Crystal; Space group; Method; Result; experiment
ilmenite-type ZnSnO3; R-3; PBE; calculated band gap 1.11 eV; band gap 3.7 eV (powder, optical absorption)
KSnSb; P6₃mc; r2SCAN; formation energy -0.43 eV per atom; -